{"compound": "Ge₂SbScSe₅", "system": "freestanding sheet, under an in-plane biaxial strain of -2%", "method": "hybrid DFT (HSE06)", "calculated direct band gap [eV]": 0.966}
{"compound": "Mg₆TeS₂Se₃", "space_group": "C2, #5", "method": "PET-OMAD-S (machine-learned potential)", "enthalpy of formation [eV per atom]": -1.21}
{"compound": "ordered Mg₀.₇₅Zn₀.₂₅", "space_group": "Pm-3m, #221", "method": "DFT (PBEsol)", "mean atomic volume [Å³ per atom]": 19.7}
{"compound": "MgZn₃S₂Se₂", "space_group": "Pm, #6", "method": "PET-OMat-S (machine-learned potential)", "mean atomic volume [Å³ per atom]": 22.6}
{"compound": "ordered Sn₀.₃₇₅Si₀.₁₂₅Ge₀.₅", "space_group": "Amm2, #38", "method": "GFN1-xTB (tight binding)", "mean atomic volume [Å³ per atom]": 26.0}
{"compound": "ordered Mg₀.₄Cd₀.₆O", "space_group": "Imm2, #44", "method": "optB88-vdW", "mean atomic volume [Å³ per atom]": 14.9}
{"compound": "BaCaHf2O6", "space_group": "P4/mmm", "method": "DFT (r2SCAN)", "enthalpy of formation [eV per atom]": -3.57}
{"compound": "W₃Nb", "space_group": "Cmmm, #65", "method": "PW91", "density of states N(E) averaged over approximately EF ± 0.2 eV [states/eV per atom]": 0.410, "Fermi-surface average of vF [10⁵ m/s]": 7.304}
{"compound": "MgZn₃S₃Te", "space_group": "P3m1, #156", "method": "LAK", "remark": "doubtful: it includes the strain energy of another functional's geometry", "enthalpy of formation [eV per atom]": -1.06}
{"compound": "chromium thiophosphate", "space_group": "C2/m, #12", "system": "-2.25% biaxial strain parallel to (001)", "measured": "CrPS4 (C2/m): ordered moment = 2.8 μB (for Cr, give or take 0.1, at 3 K, by neutron diffraction, on a powder)", "method": "hybrid DFT (HSE06)", "maximum spin magnetic moment on a single atom [μB]": 2.788}
{"compound": "TiRuIrAl", "space_group": "P4mm, #99", "system": "at p = 9 GPa", "method": "DFT (PBEsol)", "a-axis lattice constant [Å]": 3.002, "c-axis lattice parameter [Å]": 5.925, "crystallographic density Dx [g cm⁻³]": 11.45, "mean NN distance [Å]": 2.570, "shortest Ir–neighbor distance in the first coordination shell [Å]": 2.594, "distance from Ir to its farthest first-shell neighbor [Å]": 3.002}
{"compound": "La₄CdOS₆", "space_group": "P6₃mc, #186", "method": "DFT (r2SCAN)", "remark": "doubtful", "orientationally averaged effective hole mass (harmonic average) [m0]": 1.267}